1T'''-moly disulfide (space group P31m) was studied in r2SCAN+rVV10, where its mean atomic volume equals 18 A^3/atom. Experimentally, MoS2 (R3m) has a volume of 17.73 Å³/atom (diffraction).